DFT (LDA) run on half-Heusler HfPtGe (space group F-43m), +2% biaxial strain in the (110) plane finished: calculated Eg (direct) = 1.010 eV
GW (G0W0 from PBE) run on rock-salt CaO, under 15 GPa pressure finished: calculated Eg (direct) = 6.261 eV; vs experimental value: CaO (NaCl type, Fm-3m) at ambient pressure: smallest direct gap = 6.88 eV (single crystal, 2 K, direct gap at X point)
GW (G0W0 from PBEsol) run on B1 PbS, under 1.5 GPa pressure finished: calculated Eg (direct) = 0.670 eV; vs experimental value: PbS (rocksalt, Fm-3m) at ambient pressure: smallest direct gap = 0.41 eV (300 K, direct)
DFT-HSE06 run on In2GaN3 (space group P-3m1) finished: calculated Eg (direct) = 1.744 eV
GW (G0W0 from PBEsol) run on rock-salt MgSe (space group Fm-3m), +1.5% uniaxial strain along [110] finished: calculated Eg (direct) = 3.656 eV; vs experimental value: unstrained MgSe (zincblende, F-43m): band gap = 4.0 eV
PBE+D4 run on Au2S (space group Pn-3m), under 4 GPa pressure finished: calculated Eg (direct) = 1.814 eV
HSE06@PBE run on cubic InP (space group F-43m), under 2 GPa pressure finished: calculated Eg (direct) = 1.523 eV; vs experimental value: InP (sphalerite, F-43m) at ambient pressure: band gap = 1.3 eV
PBE0@PBE run on GaBAs2 (space group R3m), +2.4% isotropic strain within the (0001) plane finished: calculated Eg (direct) = 1.460 eV
DFT-PBEsol run on Ag2PtCl6 (space group Fm-3m) finished: calculated Eg (direct) = 1.258 eV
HSE06@PBE run on rutile-type SiO2, -2.4% [110] uniaxial strain finished: calculated Eg (direct) = 7.721 eV; vs experimental value: unstrained SiO2 (P42/mnm): optical gap = 8.75 eV (single crystal, 290 K, optical absorption threshold)
DFT-PBEsol run on fluorite-type BaCl2 finished: calculated Eg (direct) = 5.530 eV
DFT (LDA) run on InAl2PAs2 (space group I-4m2) finished: calculated Eg (direct) = 1.204 eV
HSE06@PBE run on SnSiO4 (space group I-4), -2.4% uniaxial strain along [001] finished: calculated Eg (direct) = 5.426 eV
DFT-PBEsol run on ScNiBi (space group F-43m), on the lattice of YNiBi (remark: doubtful) finished: calculated Eg (direct) = 0.431 eV
DFT (LDA) run on GaAlAs2 (space group P-4m2), in the unit cell of GaAlP2 finished: calculated Eg (direct) = 1.243 eV
GW (G0W0 from PBE) run on carobbiite (KF), under 5 GPa pressure finished: calculated Eg (direct) = 10.49 eV; vs experimental value: KF (Fm-3m) at ambient pressure: band gap = 11.0 eV